* AlGa2PAs2 (I-4m2, tetragonal), uniaxially strained by +1% along [100]: PBEsol volume per atom 22.0 Å3/atom
* MgLi2SnTe4 (I-4, tetragonal), at a pressure of 2 GPa: r2SCAN volume per atom 30.9 Å3/atom
* LaAu2Zn2 (I4/mmm, tetragonal), uniaxially strained by +1.5% along [001]: vdW-DF-cx volume per atom 20.4 Å3/atom
* WZ indium phosphide, under biaxial strain of -4.5% in the (10-10) plane: PBEsol volume per atom 24.0 Å3/atom [expt.: unstrained InP (F-43m): volume 25.03 Å³/atom (diffraction)]
* SbTaO4 (Cmc21, orthorhombic): PBEsol volume per atom 13.7 Å3/atom [expt.: SbTaO4 (Pnna): volume 13.37 Å³/atom (diffraction)]
* Mo2Ru3Cu2Rh (Amm2): r2SCAN volume per atom 13.6 Å3/atom
* Zr5Co (P4/mmm, tetragonal): EAM (force field) volume per atom 20.7 Å3/atom
* CB4Cl6O (R3m, rhombohedral): vdW-DF2 volume per atom 21.8 Å3/atom [expt.: volume 22.69 Å³/atom (292 K, diffraction)]
* BaBiAs (P21/m, monoclinic): mBEEF volume per atom 34.2 Å3/atom
* VNb5 (Cmmm, orthorhombic), at a pressure of 7.5 GPa: r2SCAN volume per atom 16.6 Å3/atom
* AsNO (P32, trigonal): r2SCAN volume per atom 13.2 Å3/atom
* Ga6N2P2SbAs (P1, triclinic): HSE12s volume per atom 18.3 Å3/atom
* Pd5Pt (P4/mmm, tetragonal): MACE-MPA-0 (machine-learned potential) volume per atom 15.5 Å3/atom
* ordered W0.8Mo0.2 (Fmmm, orthorhombic), uniaxially strained by +0.8% along [010]: r2SCAN volume per atom 15.9 Å3/atom
* Ca2AlSbO6 (C2/m, monoclinic): PBEsol volume per atom 11.1 Å3/atom
* CaFeMnP2 (I-4m2, tetragonal): TM volume per atom 14.2 Å3/atom